DFT results

Formula; Symmetry; experiment; Theory; Remark; Maximum zone-center phonon frequency (no LO-TO splitting) [cm⁻¹]
MnFePt2; I-4m2; -; PET-OMat-S (machine-learned potential); "not the ground state; without LO-TO splitting"; 209
ordered Sn0.5Si0.5C; P3m1; -; PBE; without LO-TO splitting; 822
wurtzite zinc(II) oxide; -; highest zone-centre phonon 551.7 cm⁻¹ (single crystal, 10 K, inelastic neutron scattering); PBE+D3(BJ); without LO-TO splitting; 531
Cl2 I1 Na3; P-3m1; -; PET-MAD-S 1.6 (machine-learned potential); without LO-TO splitting; 214